Simulation summary

At the SCAN+rVV10 level, hexagonal Hf₅Si₃ (space group P6₃/mcm) shows a density of states within about 0.4 eV of the Fermi level of 0.460 states/eV per atom.
According to r2SCAN+rVV10, a Mo-on-Nb substitution (site 2 of 2) in trigonal HfNb₂V₃N₆ (space group P3m1) (1/8 substitution) has a density of states within about 0.4 eV of the Fermi level of 0.341 states/eV per atom.
At the PBEsol level, the (11-20) surface of TaRuGe (space group P-6m2) (8.5 Å film) shows a work function of 4.57 eV.
According to PBEsol, monoclinic Rb₂SrZn₂Se₂S₂ (space group Cm) has a mean electron effective mass of 0.24 m_e.
At the HSE12 level, tetragonal Sr₂Cu₂CoO₂S₂ (100) (space group I4/mmm) (7.6 Å slab) (remark: doubtful) shows a theoretical band gap of 1.84 eV.
At the r2SCAN level, cubic YTiF₆ (001) (space group Fm-3m) (12.4 Å slab) (remark: doubtful: the run may have ended in a false, metastable or unconverged electronic or spin state) shows a work function of 4.19 eV.
According to MS0, a neutral missing Mn atom in rhombohedral Mn₂Cr₃FeO₈ (space group R-3m) (periodic cell with 28 atoms) (remark: doubtful: the moment doesn't fit the electron count, so bands are partly filled on this k-mesh) has a net spin moment of the cell of 9.59 μB and a largest spin moment on one atom of 4.331 μB.
At the PBEsol level, La3In2 (space group Immm) shows a formation energy of -0.44 eV/atom.
At the HISS level, tetragonal Ir₈Cu (100) (space group I4/mmm) (16.2 Å slab) shows a density of states within about 0.2 eV of the Fermi level of 0.723 states/eV per atom.
At the LDA level, a Re-on-In substitution (site 2 of 2) in epsilon-indium monoselenide (1/16 substitution) (remark: doubtful) shows a theoretical widest gap near the Fermi level of 0.341 eV and a theoretical gap between filled and empty levels of 0.000 eV. In experiments on undoped InSe (P-6m2), the band gap is 1.31 eV (4 K, near-band-edge photoluminescence peak).
At the mBEEF level, a P-on-N substitution (next to 6 Ta) in hexagonal Ta₂MoN₃ (space group P-6m2) (1/12 substitution) (remark: doubtful: it includes the strain energy of another functional's geometry) shows a substitution energy of 2.97 eV.
At the r2SCAN level, orthorhombic Fr₂MgSe₂ (space group Ibam) shows a mean electron effective mass of 0.23 m_e.